DFT results

Compound, Space group, Functional, Volume [Å³/atom], experiment
GeBi₂Te₄, I4̄m2, r2SCAN+rVV10, 33, GeBi2Te4 (R-3m): volume = 29.61 Å³/atom (diffraction)
In₄GeTe₃, I4/mmm, DFT-PBEsol, 28, -
RhIn₂, I4/mcm, DFT-r2SCAN, 20, -
Cd₄Hg₂SeTe₅, Cm, DFT-PBEsol, 33, -